1. ferroelectric LiNbO3 (R3c), +2% uniaxial strain along [11-20]: PBEsol average volume per atom 10.6 Å^3/atom [experiment: unstrained LiNbO3 (R3c): volume = 10.62 Å³/atom (293 K, diffraction)]
2. orthorhombic SnSi<sub>4</sub>Ge<sub>5</sub> (Imm2): PET-OMAD-S (machine-learned potential) average volume per atom 22.5 Å^3/atom